Simulation summary

formula; space group; system; method; remark; result; experimental value
cubic cadmium monosulfide; F-43m; -1% [110] uniaxial strain; Stillinger-Weber (force field); -; volume 24.7 Å³/atom; unstrained CdS (F-43m): volume 24.81 Å³/atom (diffraction)
InCdLiSe3; Cm; under biaxial strain of +2.4% in the (001) plane; PBEsol; -; "energy relative to the unstrained cell 4.698 meV/atom; mean in-plane stress, positive in tension 1.165 GPa"; -
lanthanum yttriate (LaYO3); P2_1/m; -; PBEsol; without LO-TO splitting; top optical phonon 596 cm-1; -
V2BiLuO8; I-4m2; -; PET-OMAD-S (machine-learned potential); -; elastic Debye temperature 371.4 K; -
Rb4HI3; Cmmm; -; r2SCAN; -; "mean electronic relative permittivity 2.642; long-wavelength refractive index (mean over directions) 1.625"; -
KMgTlF4; I4mm; -; PBEsol; -; elastic Debye temperature 254.6 K; -
Co2YSiAs; I4mm; same cell size and shape as YCo2SiP; r2SCAN+rVV10; -; net moment 0.26 μB/atom; -
In2Al2PAs3; R3m; -; GFN1-xTB (tight binding); -; lowest optical phonon at the zone centre (negative if imaginary) 11.58 cm⁻¹; -
FeW5; P4/mmm; -; r2SCAN; -; lowest optical phonon at the zone centre (negative if imaginary) 89.44 cm⁻¹; -
Gd2B; R-3m; -; HSE06; -; "elastic constant C13 23.05 GPa; elastic constant C33 64.25 GPa; elastic constant C44 25.31 GPa; largest spin moment on one atom 7.271 μB; Poisson's ratio (Hill average) 0.309; longitudinal speed of sound in a polycrystal 3.147 km/s"; -
BaIr2As2; I4/mmm; -; LDA; -; volume 20.4 Å³/atom; -
Al7As2Sb5; R3m; +1% [11-20] uniaxial strain; HSE06; -; calculated band gap 1.05 eV; -
monobromosilane (SiH3Br); Pmn2_1; -; HSE12s; -; calculated smallest direct gap 5.917 eV; -
Rh2Ni3; Immm; -0.5% biaxial strain in the (100) plane; r2SCAN; doubtful: two programs disagree under PBEsol; net moment 0.90 μB/atom; -
Ag4Mg2Ca; I4/mmm; -; r2SCAN+rVV10; doubtful; density of states within about 0.2 eV of the Fermi level 0.337 states/eV per atom; -
Li3Cs3As2; R-3m; -; MACE-MPA-0 (machine-learned potential); -; volume 34.7 Å³/atom; -
Ti2ZnGe3; Amm2; -; PET-OMAD-S (machine-learned potential); -; volume 15.3 Å³/atom; -
GeMoCSn; P-4m2; -; PBEsol; -; density of states within about 0.2 eV of the Fermi level 0.497 states/eV per atom; -
LaCoH6; R-3m; -; r2SCAN; -; "lowest optical phonon at the zone centre (negative if imaginary) 98.05 cm⁻¹; mean electronic relative permittivity 6.494; long-wavelength refractive index (mean over directions) 2.548; birefringence (extraordinary less ordinary index) 0.053"; -
Sn4Cu2In; R-3m; under biaxial strain of +2% in the (11-20) plane; PET-OMAD-S (machine-learned potential); without LO-TO splitting; top optical phonon 152 cm-1; -
IrTeI; P3m1; -; rev-vdW-DF2; -; volume 27.5 Å³/atom; -
gold (Au); Fm-3m; +0.75% [111] uniaxial strain; HSE06; -; volume 17.6 Å³/atom; unstrained Au (Fm-3m): volume 16.88 Å³/atom (293 K, diffraction)
L12 FeNi3; -; -; RPA@PBEsol; doubtful: it includes the strain energy of another functional's geometry; energy of formation -0.11 eV/atom; -
Ni3PtFeMn; P4mm; -; AM05; -; net moment 1.36 μB/atom; -
Ag2TeBr6; R-3; -; r2SCAN+D3(BJ); -; energy of formation -0.60 eV/atom; -
W2VS4; C2/m; -; r2SCAN; -; "lattice constant a 13.10 Å; lattice constant b 3.253 Å; lattice constant c 5.923 Å; density 7.832 g/cm³; mean distance to the nearest neighbour 2.426 Å; β of the conventional cell 113.3 °"; -
WTaNb; Imma; -; PBEsol; -; lowest optical phonon at the zone centre (negative if imaginary) 102.0 cm⁻¹; -
MoTi3Si2; Fmm2; -; r2SCAN; -; lowest optical phonon at the zone centre (negative if imaginary) 169.2 cm⁻¹; -
BiSbSe3; P2_1/m; -; CAM-B3LYP; -; volume 34.3 Å³/atom; -
Ge4SSeTe2; R3m; -; HSE06; -; calculated band gap 0.57 eV; -
Zr2Ni2Sn; Cmmm; +0.75% biaxial strain in the (010) plane; SevenNet-l3i5 (machine-learned potential); -; lowest optical phonon at the zone centre (negative if imaginary) 61.70 cm⁻¹; -
orthorhombic sodium borofluoride; -; -; r2SCAN-L; -; volume 11.4 Å³/atom; volume 12.11 Å³/atom (diffraction)